{"formula": "Ta2W", "sg": "I4/mmm", "xc": "WC", "density of states N(E) averaged over approximately EF ± 0.2 eV [states/eV per atom]": 0.940, "avg. Fermi velocity vF [10⁵ m/s]": 5.262}
{"formula": "θ-Al2O3", "case": "+2.4% [100] uniaxial strain", "xc": "rigid-ion Morse (force field)", "cell volume per atom [Å^3/atom]": 9.0, "experiment": "unstrained Al2O3 (C2/m): volume 9.37 Å³/atom (diffraction)"}
{"formula": "Hg3Pb2Se5", "sg": "R3m", "xc": "r²SCAN", "cell volume per atom [Å^3/atom]": 33.1}
{"formula": "As3GaIn3P", "sg": "Amm2", "xc": "SOGGA11", "ΔEf [eV/atom]": -0.17}